r²SCAN predicts that orthorhombic Ca₅Pd₄ (Pnma, No. 62) has a cell volume per atom of 24.2 Å3/atom.
r²SCAN predicts that hexagonal Hf₄CuAlN₂ (P6̄m2, No. 187) has a cell volume per atom of 15.3 Å3/atom.
r2SCAN+rVV10 gives C30H22Co2N4O10 (P-1) a cell volume per atom of 9.4 Å3/atom.
r²SCAN predicts that Ag4Mg2F9 (C2/c) has a cell volume per atom of 13.9 Å3/atom.
r²SCAN predicts that tetragonal BaNiN (P4₂/mmc, No. 131) has a cell volume per atom of 18.6 Å3/atom. Experimentally, BaNiN (Pnma) has a volume of 19.89 Å³/atom (diffraction).
r²SCAN predicts that orthorhombic Cu₃AsSe₄ (Pmn2₁, No. 31) has a cell volume per atom of 21.3 Å3/atom.
r²SCAN gives monoclinic TiMo₈ (C2/m, No. 12) a cell volume per atom of 15.6 Å3/atom.
r2SCAN+rVV10 gives orthorhombic CdC₁₀N₂H₈I₂ (Cmmm, No. 65) a cell volume per atom of 13.8 Å3/atom. Experiment gives it a volume of 14.09 Å³/atom (240 K, diffraction).